{"formula": "cubic FeV₂O₄", "xc": "HSE06", "local spin moment on Fe [μB]": 3.37, "local spin moment on V [μB]": 1.56, "observed": "ordered moment = 0.85 μB (spinel, for V)"}